Simulation summary

Calculations on InAl3Sb4 in P-4m2 with HSE06@PBE yield a calculated electronic band gap of 1.6 eV.
With HISS, we obtain for Sr<sub>2</sub>Cu<sub>2</sub>ZnO<sub>2</sub>Se<sub>2</sub> in I4/mmm, no. 139 a calculated electronic band gap of 2.5 eV. In experiments on it, the band gap is 2.2 eV.
Calculations on AuZn in P-6m2, no. 187 with HSE12s yield a calculated electronic band gap of 0.0 eV. In the lab, AuZn (CsCl type, Pm-3m) shows a band gap of 0 eV (a metal, no gap).
Calculations on Ti<sub>5</sub>Ta in P-62m, no. 189 with HSEsol+SOC yield a calculated electronic band gap of 0.0 eV.
With GW (G0W0@r²SCAN), we obtain for Ba<sub>3</sub>Hf<sub>2</sub>O<sub>7</sub> in I4/mmm, no. 139 (+0.75% equibiaxial strain in (100)) a calculated electronic band gap of 5.0 eV.
Calculations on LaLuCu<sub>2</sub>O<sub>2</sub>Se<sub>2</sub> in P4mm, no. 99 with HSE06 yield a calculated electronic band gap of 2.1 eV.
With ωB97X, we obtain for Pb<sub>4</sub>SSe<sub>2</sub>Te in P4/mmm, no. 123 (+1% equibiaxial strain in (001)) a calculated electronic band gap of 4.3 eV.
With r2SCAN, we obtain for Hf2Co3Al in Cmmm a calculated electronic band gap of 0.0 eV.